When TiRuCN (Cm) is calculated with GGA-PBE, the density of states N(E) averaged over approximately EF ± 0.4 eV is 0.359 states/eV per atom.

We ran r²SCAN on Zr₂SSe₂Te (P3m1, No. 156) (on the lattice of Mo2SSe2Te) (remark: doubtful) and found that its density of states N(E) averaged over approximately EF ± 0.4 eV is 0.551 states/eV per atom.

When ordered Ta₀.₈₇₅Nb₀.₁₂₅C (C2/m, No. 12) (+2% biaxial strain in the (001) plane) is calculated with GGA-PBEsol, the density of states N(E) averaged over approximately EF ± 0.4 eV is 0.331 states/eV per atom.

When HfTaSi (Pnma, No. 62) (on the lattice of HfMoSi) is calculated with GGA-PBE, the density of states N(E) averaged over approximately EF ± 0.4 eV is 0.498 states/eV per atom.

We ran LDA on Pb₃C₂Ge (P3m1, No. 156) and found that its density of states N(E) averaged over approximately EF ± 0.4 eV is 0.365 states/eV per atom.

When RuNiCo (P3m1, No. 156) (on the lattice of RuIrCo) is calculated with GGA-PBE (remark: doubtful), the density of states N(E) averaged over approximately EF ± 0.4 eV is 1.501 states/eV per atom and the largest atomic spin magnetic moment is 1.694 μB.

When Hf₂ZrNbS₈ (P3̄m1, No. 164) is calculated with GGA-PBE, the density of states N(E) averaged over approximately EF ± 0.4 eV is 0.211 states/eV per atom.

We ran vdW-DF-cx on Ta₂TiCo₉ (P3̄m1, No. 164) (+2.4% uniaxial strain along [0001], other dimensions held) and found that its density of states N(E) averaged over approximately EF ± 0.4 eV is 1.272 states/eV per atom.

We ran GGA-PBEsol on ZnIn2Te4 (Fd-3m) (remark: doubtful) and found that its density of states N(E) averaged over approximately EF ± 0.4 eV is 0.176 states/eV per atom.

When Ba₄ScSbTa₂O₁₂ (P4/mmm, No. 123) (+2% uniaxial strain along [110], other dimensions held) is calculated with r²SCAN, the density of states N(E) averaged over approximately EF ± 0.4 eV is 0.122 states/eV per atom.

We ran AM05 on RuFe₂Pt (P4/mmm, No. 123) and found that its density of states N(E) averaged over approximately EF ± 0.4 eV is 1.090 states/eV per atom and its largest atomic spin magnetic moment is 2.532 μB.

We ran GGA-PBE on TaWSSe₃ (Pm, No. 6) (+3% uniaxial strain along [100], other dimensions held) and found that its density of states N(E) averaged over approximately EF ± 0.4 eV is 0.321 states/eV per atom.

When pyrite-type palladium disulfide (Pa3̄, No. 205) is calculated with GGA-PBE, the density of states N(E) averaged over approximately EF ± 0.4 eV is 0.561 states/eV per atom.

We ran r2SCAN+D3(BJ)-ATM on Li₁₃Sn₅ (P3̄m1, No. 164) (at 6 GPa) and found that its density of states N(E) averaged over approximately EF ± 0.4 eV is 0.158 states/eV per atom.

We ran LDA on ordered Hf₀.₅Ti₀.₅Si (Pmc2₁, No. 26) (+4.5% biaxial strain in the (001) plane) and found that its density of states N(E) averaged over approximately EF ± 0.4 eV is 0.368 states/eV per atom, its strain energy per atom is 52.60 meV/atom and its mean in-plane stress σ∥ (positive = tensile) is 11.52 GPa.

We ran r²SCAN on Ba₃Au₂ (R3̄, No. 148) and found that its density of states N(E) averaged over approximately EF ± 0.4 eV is 0.849 states/eV per atom.

When HfZr₂TaSe₈ (R3m, No. 160) (at 4 GPa) is calculated with GGA-PBE, the density of states N(E) averaged over approximately EF ± 0.4 eV is 0.402 states/eV per atom.

We ran GGA-PBE on LuFe₄P₁₂ (Im3̄, No. 204) (remark: doubtful) and found that its density of states N(E) averaged over approximately EF ± 0.4 eV is 0.268 states/eV per atom.

When Ru2CoNiSi8 (Cm) is calculated with GGA-PBE, the density of states N(E) averaged over approximately EF ± 0.4 eV is 0.297 states/eV per atom.

When D03 Fe₃Ga (Fm3̄m, No. 225) (spins ferromagnetic) is calculated with revPBE, the density of states N(E) averaged over approximately EF ± 0.4 eV is 0.941 states/eV per atom, the electron spin polarization in an energy window around EF is -45.51 % and the largest atomic spin magnetic moment is 2.450 μB. Experimentally, Fe3Ga (Fm-3m) has an ordered moment of 1.7 μB (for Fe).

We ran GGA-PBEsol on PbMoO3 (Pm-3m) (on the lattice of PbBiO3) and found that its density of states N(E) averaged over approximately EF ± 0.4 eV is 0.626 states/eV per atom, its GH is 15.16 GPa, its isotropic Young's modulus in the Voigt–Reuss–Hill (VRH) scheme is 41.34 GPa, its elastic stiffness c11 is 57.43 GPa, its elastic stiffness c12 is 47.11 GPa and its elastic stiffness c44 is 30.01 GPa.

When CuMnSb (I-4m2) is calculated with WC, the density of states N(E) averaged over approximately EF ± 0.4 eV is 0.357 states/eV per atom and the largest atomic spin magnetic moment is 3.926 μB. In the lab, CuMnSb (cubic half-Heusler, F-43m) shows an ordered moment of 3.9 μB (for Mn).

When Hf₂Ti₃NbN₆ (C2/m, No. 12) (+1% biaxial strain in the (001) plane) is calculated with GGA-PBEsol, the density of states N(E) averaged over approximately EF ± 0.4 eV is 0.413 states/eV per atom, the strain energy per atom is 3.874 meV/atom and the mean in-plane stress σ∥ (positive = tensile) is 6.199 GPa.

We ran GGA-PBEsol on Cu₄InAu₃Sn₄ (P4mm, No. 99) (+1.6% biaxial strain in the (001) plane) and found that its density of states N(E) averaged over approximately EF ± 0.4 eV is 0.338 states/eV per atom.